DFT results

Compound & Space group & Case & Method & Result & experimental value \\
\hline
Nb$_{3}$Pd & No. 223 & - & r²SCAN & lattice parameter a 5.175 angstrom; D$_{calc}$ 9.231 g/cm^3; average nearest-neighbor distance 2.664 angstrom & - \\
TaRu & P4/mmm & at 12 GPa & r²SCAN & lattice parameter a 3.008 angstrom; c 3.349 angstrom; D$_{calc}$ 15.45 g/cm^3; average nearest-neighbor distance 2.707 angstrom; d$_{min}$(Ta–first shell) 2.707 angstrom; distance from Ta to its farthest first-shell neighbor 3.349 angstrom & TaRu (L1_0, P4/mmm) at ambient pressure: density = 14.83 g/cm³; TaRu (P4/mmm) at ambient pressure: a = 3.02, c = 3.37 Å (diffraction) \\
ytterbium oxysulfide & No. 164 & at 3 GPa & HSE06 & lattice parameter a 3.668 angstrom; c 6.414 angstrom; D$_{calc}$ 9.114 g/cm^3; average nearest-neighbor distance 2.310 angstrom; d$_{min}$(S–first shell) 2.791 angstrom; distance from S to its farthest first-shell neighbor 2.791 angstrom & Yb2O2S (La2O3 type, P-3m1) at ambient pressure: a = 3.723, c = 6.503 Å; Yb2O2S (P-3m1) at ambient pressure: density = 8.69 g/cm³ (X-ray) \\
Co2PtSnGe & Amm2 & at 6 GPa & PBEsol & lattice parameter a 4.758 angstrom; b 4.034 angstrom; c 8.265 angstrom; D$_{calc}$ 10.56 g/cm^3; average nearest-neighbor distance 2.420 angstrom; mean distance d$_{avg}$ of the 7 nearest atoms from the Sn site 2.602 angstrom & - \\
Sc2InSe & R-3m & - & r²SCAN & lattice parameter a 3.693 angstrom; c 22.84 angstrom; D$_{calc}$ 5.239 g/cm^3; average nearest-neighbor distance 2.780 angstrom; d$_{min}$(In–first shell) 3.032 angstrom; distance from In to its farthest first-shell neighbor 3.032 angstrom & - \\
C4H20Cl6Ir2O6 & P-1 & at 4 GPa & HSE06+D3 & lattice parameter a 6.733 angstrom; b 7.233 angstrom; c 7.961 angstrom; D$_{calc}$ 3.488 g/cm^3; average nearest-neighbor distance 1.272 angstrom; d$_{min}$(Ir–first shell) 2.033 angstrom & C4H20Cl6Ir2O6 (P-1): a = 7.144, b = 7.488, c = 8.636 Å (single crystal, 100 K, single-crystal X-ray diffraction, on the paper's own axes) \\
ordered BaZr$_{0.75}$Ti$_{0.25}$O$_{3}$ & No. 123 & at 4 GPa & r²SCAN & lattice parameter a 4.134 angstrom; c 16.45 angstrom; D$_{calc}$ 6.276 g/cm^3; average nearest-neighbor distance 2.209 angstrom; d$_{min}$(O–first shell) 1.920 angstrom; distance from O to its farthest first-shell neighbor 2.117 angstrom & - \\
La3MnAlS7 & P63 & no spin & r²SCAN & lattice parameter a 10.11 angstrom; c 6.045 angstrom; D$_{calc}$ 4.491 g/cm^3; average nearest-neighbor distance 2.449 angstrom & La3MnAlS7 (P63): a = 10.224, c = 6.02 Å \\